C7Si5 (C2, no. 5); GFN1-xTB (tight binding); compression modulus 223 GPa
KNaTiO3 (C2/c); PBE (remark: doubtful); harmonic mean of the directional hole effective masses 2.629 mₑ
Cd5STe4 (R3m, no. 160); PBEsol; a 4.501 Å; c-axis length 55.09 Å; mass density 5.693 g/cm^3; mean nearest-neighbour distance 2.723 Å
LiIn (R-3m); r2SCAN; average DOS within approximately ±0.2 eV of the Fermi level 0.428 states/eV per atom; avg. Fermi velocity vF 9.693 10⁵ m/s; total-energy difference E − E_Fd-3m 142.3 meV per atom
SnPbCsI5 (Fmmm, no. 69); PBE0@PBE; calculated Eg 3.11 eV
SnGe3 (R3m, no. 160); r2SCAN; cell volume per atom 25.9 A^3/atom
rock-salt LiBr (Fm-3m); PBE; relative permittivity εr (electronic contribution, averaged over directions) 3.397; direction-averaged n(0) 1.843; signed birefringence (nε − nω) 0.000; vs lab value: electronic permittivity 3.22 (low temperature), refractive index 1.784 (NaCl type, at 589 nm, 291 K)
ZnMgO2 (R-3m, no. 166), uniaxially strained by -1% along [1-100]; PBE (remark: without LO-TO splitting); ω_max(Γ) 529 cm-1
MoCo2 (Fd-3m); PBEsol; lowest Γ-point phonon frequency excluding acoustic modes (imaginary reported as negative) 38.73 cm-1
PbSb2Te4, sheet; PW91; ionization potential (IP) 5.20 eV
BiSbTe3, sheet; PET-OMat-S+D3(BJ) (machine-learned potential); average two-dimensional elastic modulus E2D 44.60 N/m
2H-NbLiS2 (P6_3/mmc, no. 194), pressurized to 4 GPa; PBEsol; cell volume per atom 14.8 A^3/atom; vs lab value: NbLiS2 (P63/mmc) at ambient pressure: volume 15.49 Å³/atom (diffraction)